Simulation summary

Q: What does r²SCAN+U give for CrNbVO₆ [P-42₁m, tetragonal]?
A: The largest atomic moment is 2.41 μB, the magnetisation is 0.49 T and the lead of parallel spins over the best other order is 6 meV per magnetic atom.

Task: estimate the DFT-r2SCAN result for La₄CdPb [P-6m2, hexagonal].
Answer: largest atomic moment 0.32 μB, magnetisation 0.11 T, size of the spin polarisation at Fermi level 53 % and lead of parallel spins over the best other order 14 meV per magnetic atom

Task: estimate the DFT-r2SCAN result for sodium iron arsenide (NaFeAs) [P4/nmm, tetragonal].
Answer: largest atomic moment 2.96 μB, magnetisation 0.00 T and lead of parallel spins over the best other order -271.8 meV per magnetic atom
Measurements on NaFeAs (P4/nmm) find an ordered moment of 0.1 μB (for Fe, roughly, in the orthorhombic phase that forms on cooling).

Task: estimate the r²SCAN+U+rVV10 result for BaVHO2 [Cmcm].
Answer: largest atomic moment 1.18 μB, magnetisation 0.00 T and lead of parallel spins over the best other order -128 meV per magnetic atom

Task: estimate the r²SCAN+rVV10 result for NaCrAs [P4/nmm, tetragonal].
Answer: largest atomic moment 3.08 μB, magnetisation 0.00 T, size of the spin polarisation at Fermi level 0.0 % and lead of parallel spins over the best other order -148.3 meV per magnetic atom

Q: What does DFT-r2SCAN give for Fe₃Ir₄Ga [P-3m1, trigonal] (remark: the magnetic order is undecided)?
A: The largest atomic moment is 3.39 μB, the magnetisation is 0.18 T, the size of the spin polarisation at Fermi level is 11 % and the lead of parallel spins over the best other order is -118 meV per magnetic atom.

Q: What does DFT-PBE give for EuIn₂ [P-6m2, hexagonal]?
A: The largest atomic moment is 6.88 μB, the magnetisation is 0.98 T, the size of the spin polarisation at Fermi level is 31 % and the lead of parallel spins over the best other order is 10 meV per magnetic atom.

Q: What does DFT-PBE give for Eu₂AlF₇ [C2/m, monoclinic]?
A: The largest atomic moment is 6.70 μB, the magnetisation is 1.00 T and the lead of parallel spins over the best other order is 0.0 meV per magnetic atom.

Task: estimate the DFT-r2SCAN result for CrBe₂ [Fd-3m, cubic].
Answer: largest atomic moment 2.73 μB, magnetisation 0.00 T and lead of parallel spins over the best other order -411 meV per magnetic atom

Q: What does r²SCAN+U give for Mg₂FeOsO₆ [R3, rhombohedral]?
A: The largest atomic moment is 3.87 μB and the magnetisation is 0.23 T.

Q: What does DFT-r2SCAN give for Rb₂NaCrS₄ [Fddd, orthorhombic]?
A: The largest atomic moment is 1.01 μB, the magnetisation is 0.00 T and the lead of parallel spins over the best other order is -1 meV per magnetic atom.

Q: What does r²SCAN+U give for chromous chloride (CrCl₂) [Pnnm, orthorhombic]?
A: The largest atomic moment is 3.44 μB, the magnetisation is 0.00 T and the lead of parallel spins over the best other order is -2.6 meV per magnetic atom.
As measured, CrCl2 (Pnnm) has an ordered moment of 3.86 μB (distorted rutile, for Cr).

Q: What does r²SCAN+U give for Li₄MnCrO₆ [C2, monoclinic] (remark: the magnetic order is undecided)?
A: The largest atomic moment is 2.61 μB, the magnetisation is 0.00 T and the lead of parallel spins over the best other order is 0.0 meV per magnetic atom.

Task: estimate the DFT-r2SCAN result for YMgFeCo [Pmma, orthorhombic].
Answer: largest atomic moment 2.75 μB, magnetisation 0.00 T, size of the spin polarisation at Fermi level 0.0 % and lead of parallel spins over the best other order -11 meV per magnetic atom

Task: estimate the DFT-r2SCAN result for CeIr₅Ge₂ [Immm, orthorhombic].
Answer: largest atomic moment 0.53 μB, magnetisation 0.00 T, size of the spin polarisation at Fermi level 0.0 % and lead of parallel spins over the best other order -2 meV per magnetic atom

Q: What does r²SCAN+U give for CoAuF₈ [C2/m, monoclinic]?
A: The largest atomic moment is 2.87 μB, the magnetisation is 0.00 T and the lead of parallel spins over the best other order is -2 meV per magnetic atom.

Q: What does DFT-PBE give for Gd₆Mg₂Zn [P-62m, hexagonal]?
A: The largest atomic moment is 7.30 μB, the magnetisation is 0.00 T, the size of the spin polarisation at Fermi level is 0.0 % and the lead of parallel spins over the best other order is -6 meV per magnetic atom.

Q: What does DFT-r2SCAN give for corundum-type V2O3 [R-3c]?
A: The largest atomic moment is 1.42 μB, the magnetisation is 0.00 T, the size of the spin polarisation at Fermi level is 0.0 % and the lead of parallel spins over the best other order is -15 meV per magnetic atom.
When it is measured, the ordered moment is 1.2 μB (for V).

Task: estimate the DFT-r2SCAN result for Gd₂Pd₅Ag [P4/mmm, tetragonal].
Answer: largest atomic moment 7.04 μB, magnetisation 0.00 T and size of the spin polarisation at Fermi level 0.0 %

Q: What does DFT-r2SCAN give for BiMnS₂Cl [Pnma, orthorhombic]?
A: The largest atomic moment is 4.35 μB, the magnetisation is 0.00 T and the lead of parallel spins over the best other order is -10 meV per magnetic atom.

Task: estimate the DFT-r2SCAN result for TiV₂O₄ [Cmmm, orthorhombic].
Answer: largest atomic moment 1.94 μB, magnetisation 0.00 T and lead of parallel spins over the best other order -279 meV per magnetic atom

Task: estimate the r²SCAN+U result for cobalt(III) fluoride (CoF₃) [Cmmm, orthorhombic].
Answer: largest atomic moment 3.13 μB, magnetisation 0.00 T and lead of parallel spins over the best other order -240 meV per magnetic atom
Experiment gives CoF3 (rhombohedral VF3 type, R-3c) an ordered moment of 4.4 μB (for Co, neutron diffraction).

Task: estimate the DFT-r2SCAN result for K₂Mn₃Te₄ [Ibam, orthorhombic].
Answer: largest atomic moment 4.32 μB, magnetisation 0.00 T and lead of parallel spins over the best other order -217.3 meV per magnetic atom

Q: What does DFT-r2SCAN give for U₂BN [P-3m1, trigonal]?
A: The largest atomic moment is 1.52 μB, the magnetisation is 0.00 T, the size of the spin polarisation at Fermi level is 0.0 % and the lead of parallel spins over the best other order is -4.5 meV per magnetic atom.

Q: What does r²SCAN+U give for Y2MnInO6 [Pmc21]?
A: The largest atomic moment is 3.29 μB, the magnetisation is 0.00 T and the lead of parallel spins over the best other order is -14 meV per magnetic atom.

Q: What does r²SCAN+U give for CdVO₃ [Pnma, orthorhombic]?
A: The largest atomic moment is 0.73 μB, the magnetisation is 0.17 T and the lead of parallel spins over the best other order is 1 meV per magnetic atom.
Experimentally, it has a net moment of 0.2 μB/atom (roughly, at 2 K, by SQUID magnetometry, on a polycrystal).

Task: estimate the DFT-r2SCAN result for CoMnO₃(OH) [Pm, monoclinic].
Answer: largest atomic moment 2.40 μB

Q: What does DFT-r2SCAN give for LuFe₃B₂ [P6/mmm, hexagonal]?
A: The largest atomic moment is 1.90 μB, the magnetisation is 0.83 T, the size of the spin polarisation at Fermi level is 53 % and the lead of parallel spins over the best other order is 2 meV per magnetic atom.

Task: estimate the DFT-PBE result for Y₆FeSb₂ [P-62m, hexagonal].
Answer: largest atomic moment 1.74 μB, magnetisation 0.03 T, size of the spin polarisation at Fermi level 26 % and lead of parallel spins over the best other order 18 meV per magnetic atom

Task: estimate the DFT-r2SCAN result for Mg2CoRh5B2 [P4/mbm].
Answer: largest atomic moment 2.32 μB, magnetisation 0.30 T, size of the spin polarisation at Fermi level 26 % and lead of parallel spins over the best other order 7 meV per magnetic atom

Task: estimate the DFT-r2SCAN result for RbMn₂P₂H [I4mm, tetragonal].
Answer: largest atomic moment 3.71 μB, magnetisation 0.00 T and lead of parallel spins over the best other order -510 meV per magnetic atom

Q: What does DFT-r2SCAN give for Cu3Ge4TcO12 [R-3]?
A: The largest atomic moment is 1.58 μB, the magnetisation is 0.00 T and the lead of parallel spins over the best other order is -76.5 meV per magnetic atom.